InBP2 (space group P3m1) | GGA-PBEsol | elastic modulus C33 260.0 GPa | elastic modulus C44 40.27 GPa | isotropic Poisson ratio (VRH) 0.290 | hardness (Vickers, empirical estimate) 6.468 GPa | speed of sound (longitudinal, polycrystalline) 5.743 km s⁻¹ | S-wave velocity of the polycrystalline material 3.122 km s⁻¹
Ag2AlInTe4 (space group I-4) | GGA-PBEsol | theoretical electronic band gap 0.6 eV
C (space group Fd-3m), under 3 GPa | GGA-PBE | B_0 444 GPa [experimental value: C (diamond, Fd-3m) at ambient pressure: bulk modulus = 443 GPa]
Rh3Ag (space group P4/mmm) | GGA-PBEsol | elastic modulus C13 169.5 GPa | elastic modulus C33 296.7 GPa | elastic modulus C44 120.1 GPa | polarization-averaged intraband plasma energy 6.439 eV | in-plane Drude plasma frequency 6.793 eV | unscreened plasma frequency along c 5.666 eV
C15 Laves phase TaV2 | r²SCAN | B_0 206 GPa [experimental value: bulk modulus = 194 GPa (resonant ultrasound spectroscopy)]
InGaAlN3 (space group P3m1) | HSE06@PBE | theoretical smallest direct gap 1.944 eV
Ge5Si (space group P3m1), +1.5% biaxial strain in the (11-20) plane | Tersoff (force field) | strain-induced change in total energy 5.460 meV/atom | average in-plane stress (σ_xx + σ_yy)/2 (tensile > 0) 2.565 GPa
wurtzite ZnO (space group P63mc), +2% biaxial strain in the (0001) plane | MACE-MPA-0 (machine-learned potential) | strain-induced change in total energy 6.319 meV/atom | average in-plane stress (σ_xx + σ_yy)/2 (tensile > 0) 3.973 GPa
ZrV (space group Pm-3m) | GGA-PBEsol | volume per atom 18 Å³ per atom
O3-NaRhO2 | GGA-PBEsol (remark: without LO-TO splitting) | highest-frequency Γ mode without LO–TO splitting 517 1/cm
B4 MgSe, biaxially strained by +2% in the (0001) plane, cell otherwise fixed | PBE0@PBE | theoretical electronic band gap 4.0 eV [experimental value: unstrained MgSe (zinc blende, F-43m): band gap = 4.05 eV (300 K)]
tetragonal PbTiO3 (space group P4mm) | r²SCAN | volume per atom 13 Å³ per atom [experimental value: volume = 12.63 Å³/atom (diffraction)]
AlBPSb (space group P3m1) | PBEsol+D3(BJ) | volume per atom 19 Å³ per atom
rocksalt NaCl | LDA | volume per atom 20 Å³ per atom [experimental value: volume = 21.99 Å³/atom (293 K, diffraction)]
BeSO4 (space group I-4), (001)-plane biaxial strain: +2.4% | GGA-PBEsol | arithmetic mean of the Voigt and Reuss shear moduli 31.70 GPa | VRH Young's modulus 69.74 GPa | elastic modulus C11 79.39 GPa | elastic modulus C12 -24.04 GPa | elastic modulus C13 21.85 GPa
LiZnPS4 (space group I-4) | PBE0 | theoretical electronic band gap 4.6 eV [experimental value: optical gap = 3.38 eV (at an unstated temperature)]
NaSrAs (space group P-62m) | GGA-PBEsol | formation energy from the elements -0.9 eV atom⁻¹
alpha-GeTe (space group R3m) | GGA-PBE | m_h* (harmonic average over directions) 0.231 m0 [experimental value: hole mass = 0.3 m_e (2e+20 carriers per cm³, density-of-states)]
WP (space group P-6m2) | GGA-PBEsol | basal-plane resistivity due to electron-phonon scattering at 300 K 11.97 micro-ohm cm | ρ_c (phonon-limited, 300 K) 7.082 micro-ohm cm | EPC constant λ 0.300 | mean free path of electrons at 300 K 10.90 nm [experimental value: WP (Pnma): electron–phonon coupling constant = 0.453 (single crystal, by McMillan's formula, McMillan formula); WP (orthorhombic MnP-type (B31), Pnma): resistivity = 40 μΩ cm (single crystal, 295 K, four-probe resistivity)]
hcp Ti | r²SCAN | near-Fermi-level density of states (DOS, window half-width ≈ 0.2 eV) 0.902 states/eV per atom | average Fermi velocity 3.017 10⁵ m/s | polarization-averaged intraband plasma energy 3.903 eV | in-plane Drude plasma frequency 3.837 eV | unscreened plasma frequency along c 4.032 eV | direction-averaged resistivity scaling figure of merit (ρ_0λ) 12.09 10⁻¹⁶ Ω m² [experimental value: plasma energy = 2.52 eV (Drude fit by eye to infrared optical constants)]
sellaite (MgF2), under 6 GPa | GGA-PBEsol | theoretical electronic band gap 7.3 eV [experimental value: MgF2 (P42/mnm) at ambient pressure: band gap = 12.0 eV]
Al (space group Fm-3m) | rSCAN | theoretical electronic band gap 0.0 eV [experimental value: band gap = 0 eV (a metal, no gap)]
InBNAs (space group R3m) | GGA-PBEsol | average Fermi velocity 9.924 10⁵ m/s
TiNbMoRh (space group F-43m) | r²SCAN (remark: without LO-TO splitting) | highest-frequency Γ mode without LO–TO splitting 241 1/cm
B1 CaSe, under 2 GPa | PET-OMAD-S (machine-learned potential) | arithmetic mean of the Voigt and Reuss shear moduli 35.47 GPa | VRH Young's modulus 88.57 GPa | elastic modulus C11 136.0 GPa | elastic modulus C12 20.06 GPa | elastic modulus C44 25.24 GPa | isotropic Poisson ratio (VRH) 0.248
GeSi3 (space group P3m1), -1% biaxial strain in the (0001) plane | r²SCAN | lattice constant a 3.827 Å | cell length c 6.411 Å | mass per unit volume 3.204 g/cm^3 | mean nearest-neighbour (NN) spacing 2.356 Å | shortest center-to-vertex distance in the Ge coordination polyhedron 2.366 Å | longest Ge–neighbour distance in the first coordination sphere 2.409 Å
cristobalite-type BPO4 (space group I-4) | GGA-PBEsol | elastic modulus C33 160.1 GPa | elastic modulus C44 62.08 GPa | isotropic Poisson ratio (VRH) 0.110 | speed of sound (longitudinal, polycrystalline) 7.041 km s⁻¹ | S-wave velocity of the polycrystalline material 4.659 km s⁻¹ | elastic Debye temperature θ_D 689.8 K
ScAlN2 (space group R-3m), +2.25% shear strain between [0001] and [11-20] | GGA-PBEsol | speed of sound (longitudinal, polycrystalline) 10.23 km s⁻¹ | S-wave velocity of the polycrystalline material 6.136 km s⁻¹ | elastic Debye temperature θ_D 946.4 K
LaNiBN (space group P4/nmm) | GGA-PBEsol | volume per atom 13 Å³ per atom [experimental value: volume = 13.29 Å³/atom (diffraction)]
InB3P4 (space group P-4m2) | GGA-PBEsol (remark: without LO-TO splitting) | highest-frequency Γ mode without LO–TO splitting 728 1/cm
LiInO2 (space group I41/amd) | GGA-PBEsol | electron effective mass 0.29 m0
MgZnSe2 (space group P3m1) | GGA-PBEsol (remark: without LO-TO splitting) | highest-frequency Γ mode without LO–TO splitting 292 1/cm